Calculated properties

PET-MAD-S 1.6 (machine-learned potential) run on rocksalt zirconium mononitride in Fm-3m finished: atomic volume = 12 Å³ per atom [experiment: volume = 11.99 Å³/atom (diffraction)]
PET-MAD-S 1.6 (machine-learned potential) run on AlCu2Ru in P-3m1 finished: atomic volume = 13 Å³ per atom
DFT-r2SCAN run on NbTa2N3 in R32, (0001) plane strained biaxially by +3.6%, remaining dimensions unchanged finished: mean nearest-neighbour distance = 2.267 Å, shortest N–neighbor distance in the first coordination shell = 2.264 Å, distance from N to its farthest first-shell neighbor = 2.284 Å
PET-OMat-S (machine-learned potential) run on Al2ScYN4 in P4mm (remark: without LO-TO splitting) finished: highest phonon wavenumber at q = 0 (without LO–TO splitting) = 791 cm-1
DFT (LDA) run on MgGeN2 in I-42d finished: static dielectric constant ε_0 = 9
DFT-r2SCAN run on 3R-RhCuO2 finished: atomic volume = 12 Å³ per atom [experiment: volume = 11.71 Å³/atom (diffraction)]
PET-OMAD-S (machine-learned potential) run on Al2CuRh in P4/mmm (remark: without LO-TO splitting) finished: highest phonon wavenumber at q = 0 (without LO–TO splitting) = 364 cm-1
DFT (LDA) run on CaCd2P2 in P-3m1, +2.4% biaxial strain in the (0001) plane finished: E_strain = 11.00 meV atom⁻¹, mean in-plane stress σ_∥ (positive = tensile) = 3.496 GPa
DFT-PBEsol run on L10 AgPd in P4/mmm finished: atomic volume = 16 Å³ per atom
DFT-PBEsol run on LaRu2Si2 in I4/mmm finished: compression modulus = 137 GPa
DFT-PBEsol run on thortveitite (scandium pyrosilicate) finished: compression modulus = 167 GPa
DFT-HSE06 run on zincblende cadmium(II) telluride finished: calculated energy band gap = 1.6 eV [experiment: band gap = 1.45 eV (cubic)]
optB86b-vdW run on tetragonal germanium oxide, +1.5% equibiaxial strain in (100) finished: E_strain = 4.605 meV atom⁻¹, mean in-plane stress σ_∥ (positive = tensile) = 5.537 GPa
PET-OMAD-S (machine-learned potential) run on Nb3Sb in Pm-3n finished: longitudinal sound speed in the polycrystalline material = 5.467 km/s, polycrystalline transverse sound velocity = 2.995 km/s, Debye temperature (elastic) = 379.5 K [experiment: Debye temperature = 345 K (by calorimetry)]
RPBE run on alpha-ditantalum carbide, -1.2% equibiaxial strain in (0001) finished: density of states within about 0.2 eV of the Fermi energy = 0.235 states/eV per atom, E_strain = 7.243 meV atom⁻¹, mean in-plane stress σ_∥ (positive = tensile) = -6.737 GPa
DFT-PBE run on rock-salt ZrC in Fm-3m, +2.25% shear strain between [110] and [001] finished: density of states within about 0.2 eV of the Fermi energy = 0.153 states/eV per atom, average v_F = 5.391 10⁵ m/s, intraband plasma frequency ω_p (isotropic average) = 3.174 eV, ⟨ρλ⟩ (orientational average) = 31.34 10⁻¹⁶ Ω m², E_strain = 3.171 meV atom⁻¹, shear component of the stress tensor = 3.474 GPa
r²SCAN+rVV10 run on CuAu-ordered GaAlN2 in P-4m2, +1% biaxial strain in the (001) plane finished: atomic volume = 11 Å³ per atom
GW (G0W0 from PBE) run on rocksalt lead sulphide, +3% equibiaxial strain in (001) finished: calculated energy band gap = 1.0 eV [experiment: unstrained PbS (Fm-3m): band gap = 0.41 eV (powder, diffuse reflectance)]
DFT-PBE run on WP (tungsten monophosphide) in I4_1md finished: density of states within about 0.2 eV of the Fermi energy = 0.549 states/eV per atom, average v_F = 4.657 10⁵ m/s
PET-OMAD-S (machine-learned potential) run on SnInNb6 in Pm-3 finished: ΔE_f = -0.1 eV per atom
rev-vdW-DF2 run on L12 Pd3Ti finished: lowest zone-centre optic mode frequency (negative when imaginary) = 136.9 cm-1
DFT-PBEsol run on rocksalt calcium sulphide finished: atomic volume = 22 Å³ per atom [experiment: volume = 23.03 Å³/atom (diffraction)]
DFT (LDA) run on NaHF2 (sodium hydrogen fluoride) in R-3m, at a pressure of 4 GPa finished: atomic volume = 10 Å³ per atom [experiment: NaHF2 (R-3m) at ambient pressure: volume = 11.98 Å³/atom (diffraction)]
GW (G0W0 from PBE) run on ordered Sc0.5Ga0.5N in R-3m finished: calculated minimum direct band gap = 4.020 eV
DFT-r2SCAN run on TiSe (titanium(II) selenide) in P-6m2 (remark: doubtful) finished: density of states within about 0.2 eV of the Fermi energy = 0.194 states/eV per atom
BLYP run on InBP2 in P-4m2 finished: atomic volume = 19 Å³ per atom
r²SCAN+rVV10 run on NiAs-type nickel monotelluride finished: density of states within about 0.2 eV of the Fermi energy = 0.585 states/eV per atom, average v_F = 4.972 10⁵ m/s
DFT-r2SCAN run on LaNi2B2C (lanthanum nickel borocarbide) in I4/mmm finished: density of states within about 0.2 eV of the Fermi energy = 0.359 states/eV per atom, intraband plasma frequency ω_p (isotropic average) = 4.577 eV, unscreened plasma energy in the basal plane = 4.921 eV, c-axis Drude plasma frequency = 3.796 eV, ⟨ρλ⟩ (orientational average) = 12.35 10⁻¹⁶ Ω m², bulk resistivity × MFP, basal plane = 10.30 10⁻¹⁶ Ω m²
DFT-PBE run on ordered Mo0.5W0.5C in P-6m2 finished: calculated energy band gap = 0.0 eV [experiment: Mo0.5W0.5C (hexagonal, P-6m2): band gap = 0 eV (a metal, no gap)]
DFT-PBEsol run on ordered Al0.25In0.75N in P-43m finished: CBM effective mass = 0.08 m_0
mBJ run on α-lithia, +2% equibiaxial strain in (001) finished: CBM effective mass = 0.78 m_0
PET-MAD-S 1.6 (machine-learned potential) run on LiBC (lithium borocarbide) in P6_3/mmc finished: lowest zone-centre optic mode frequency (negative when imaginary) = 171.4 cm-1, average κ_L at 300 K = 76.89 W/m-K, lattice thermal conductivity perpendicular to the c axis at 300 K = 106.3 W/m-K, c-axis phonon thermal conductivity κ_ph at T = 300 K = 18.00 W/m-K, κ_l,avg (300 K, no isotope scattering) = 86.78 W/m-K